First-principles data

With BEEF-vdW, we obtain for SrAuSb (P-6m2) (-1.6% uniaxial strain along [11-20]) an average volume per atom of 29.5 A^3/atom. In the lab, unstrained SrAuSb (P63/mmc) shows a volume of 27.40 Å³/atom (diffraction).

Calculations on berndtite (SnS₂) (P3̄m1) (under +3.6% shear between [0001] and [112̄0]) with r²SCAN+D3(BJ) yield an average nearest-neighbor distance of 2.563 Å, a minimum first-shell distance around Sn of 2.563 Å and a distance from Sn to its farthest first-shell neighbor of 2.574 Å.

Calculations on monoclinic ordered Ga₀.₇₅Al₀.₂₅As₀.₂₅P₀.₇₅ (Pm) with MACE-MPA-0 (machine-learned potential) yield a frequency of the lowest Γ-point optical mode (negative values denote imaginary frequencies) of 73.87 cm-1.

Calculations on rhombohedral SnPbSSe (R3m) with r2SCAN yield an a of 4.240 Å, a c-axis lattice parameter of 41.59 Å, a D_calc of 6.724 g cm⁻³, an average nearest-neighbor distance of 2.970 Å, a minimum first-shell distance around Se of 2.989 Å and a distance from Se to its farthest first-shell neighbor of 3.053 Å.

Calculations on Na2CuAs (Cmcm) (+2% uniaxial strain along [001]) with PBEsol yield a strain energy of 1.214 meV/atom and a uniaxial tensile stress (negative in compression) of 0.924 GPa.

Calculations on trigonal ordered AlP₀.₅As₀.₅ (P3m1) (uniaxially strained by +3% along [0001]) with r2SCAN yield an avg. transverse strain ε_T of -0.519 %.

With r2SCAN, we obtain for orthorhombic TiTaSi₄ (F222) a density of electronic states g(E) within roughly 0.4 eV on either side of the Fermi level of 0.267 states/eV per atom, a highest Γ-point phonon frequency of the simulation cell of 425.5 cm-1 and an enthalpy of mixing ΔH_mix from the Fddd end members TiSi₂ and TaSi₂ of -18.68 meV/atom.

With LDA, we obtain for cubic SrCl₂ an average volume per atom of 26.2 A^3/atom. Experimentally, it has a volume of 28.30 Å³/atom (diffraction).

Calculations on tetragonal Ni₅CoPtMn (P4/mmm) with r²SCAN+rVV10 yield an average volume per atom of 11.5 A^3/atom.

Calculations on delafossite AgAlO2 (R-3m) (at 6 GPa) with LC-ωPBE yield a computed band gap of 8.45 eV. In the lab, AgAlO2 (R-3m) at ambient pressure shows an optical gap of 3.6 eV (powder, diffuse reflectance).

Calculations on orthorhombic Ga₁₂Ru₃Fe (Amm2) (+1.2% biaxial strain parallel to (001)) with r2SCAN yield a strain energy of 3.553 meV/atom and a mean in-plane stress σ_∥ (positive = tensile) of 2.734 GPa.

With PBEsol, we obtain for ZnInAlS4 (I-4) an elastic tensor component C33 of 63.15 GPa, an elastic tensor component C44 of 30.27 GPa, a Poisson's ratio (Hill) of 0.265, a v_L (polycrystal) of 4.507 km/s, a v_t (polycrystal) of 2.548 km/s and a Debye temperature from elastic constants of 302.2 K.

With r2SCAN, we obtain for tetragonal AlRh₂Ta (I4/mmm) an E_form of -0.82 eV/atom.

With r2SCAN, we obtain for CrB-type NiB (uniaxially strained by -4.5% along [010]) an average volume per atom of 7.8 A^3/atom. When unstrained NiB (Cmcm) is measured, the volume is 8.02 Å³/atom (diffraction).

Calculations on tetragonal SnAlRu₂ (P4/mmm) with r2SCAN yield a D_calc of 9.710 g cm⁻³, an average nearest-neighbor distance of 2.683 Å, an average bond length from Al to its 8 closest atoms of 2.683 Å and an average bond length from Sn to its 8 closest atoms of 2.683 Å.

Calculations on trigonal Sc₂O₂Se (P3̄m1) with GAM yield an elastic tensor component C13 of 78.01 GPa, an elastic tensor component C33 of 200.1 GPa, an elastic tensor component C44 of 67.51 GPa, a Poisson's ratio (Hill) of 0.279, a v_L (polycrystal) of 6.612 km/s and a v_t (polycrystal) of 3.663 km/s.

With PET-OMAD-S (machine-learned potential), we obtain for orthorhombic Pt₂TaAg (Pmm2) an E_form of -0.35 eV/atom.

Calculations on orthorhombic Hg₂MgTe₃ (Imm2) with OFR2 yield an average volume per atom of 34.1 A^3/atom.

Calculations on tetragonal GaAlSe₅ (I4̄) with HSE06 (remark: doubtful) yield a direction-averaged hole mass m_h (harmonic mean) of 0.638 m₀.

Calculations on tetragonal Fe₂VNbSb₂ (P4̄m2) with MS-B86bl yield an enthalpy of mixing ΔH_mix from the F4̄3m end members NbFeSb and VFeSb of 12.24 meV/atom.

With HSEsol, we obtain for Fe2Pd3Zn (P4/mmm) a density of electronic states g(E) within roughly 0.4 eV on either side of the Fermi level of 0.360 states/eV per atom, a spin polarisation of the electronic states near the Fermi level of -53.59 % and a max. atomic spin moment m_s of 3.526 μ_B.

With AM05, we obtain for hexagonal TiVWC₃ (P6̄) an average volume per atom of 9.9 A^3/atom.

With PBEsol, we obtain for Nb4B2SnAs (P-6m2) a density of electronic states g(E) within roughly 0.2 eV on either side of the Fermi level of 0.395 states/eV per atom, a polycrystalline shear modulus in the Voigt-Reuss-Hill approximation of 108.3 GPa, an aggregate Young's modulus Y (VRH) of 271.2 GPa, an elastic tensor component C11 of 288.9 GPa, an elastic tensor component C12 of 107.5 GPa and an elastic tensor component C13 of 136.4 GPa.

With SCAN, we obtain for MgCuGa (I4mm) (on the lattice of MgPdGa) a density of electronic states g(E) within roughly 0.2 eV on either side of the Fermi level of 0.329 states/eV per atom and a ⟨v_F⟩ of 9.555 10⁵ m/s.

Calculations on orthorhombic In₂AlPd₉ (Immm) with PBEsol yield a v_L (polycrystal) of 4.707 km/s, a v_t (polycrystal) of 2.136 km/s and a Debye temperature from elastic constants of 289.4 K.

Calculations on orthorhombic PdV₂ (Fmmm) with optB88-vdW yield an average volume per atom of 14.0 A^3/atom.

Calculations on γ-CuTi-type AgTi (under +1.2% shear between [100] and [001]) with OFR2 yield a density of electronic states g(E) within roughly 0.2 eV on either side of the Fermi level of 0.422 states/eV per atom, a ⟨v_F⟩ of 4.267 10⁵ m/s, a strain energy of 0.515 meV/atom and a tangential stress of 0.821 GPa.

Calculations on trigonal MoNbS₃Se (P3m1) with r²SCAN+rVV10 yield a density of electronic states g(E) within roughly 0.2 eV on either side of the Fermi level of 0.481 states/eV per atom.

Calculations on tetragonal ordered Cd₀.₂₅Zn₀.₇₅O (P4̄m2) (uniaxially strained by -1% along [001]) with MACE-MPA-0 (machine-learned potential) (remark: without LO-TO splitting) yield a highest-frequency Γ mode without LO–TO splitting of 508 cm-1.

Calculations on rhombohedral Al₃RhS₆ (R3̄) (uniaxial [0001] strain of +1.6%, laterally clamped) with r²SCAN+SOC yield a strain energy of 1.874 meV/atom and a uniaxial tensile stress (negative in compression) of 2.134 GPa.

Calculations on MgS (F-43m) with PBEsol yield an average volume per atom of 22.5 A^3/atom. In the lab, MgS (Fm-3m) shows a volume of 17.61 Å³/atom (diffraction).

Calculations on YNi4Ga (Cmmm) (on the lattice of YNi4Si) with PET-OMat-S (machine-learned potential) (remark: without LO-TO splitting) yield a highest-frequency Γ mode without LO–TO splitting of 338 cm-1.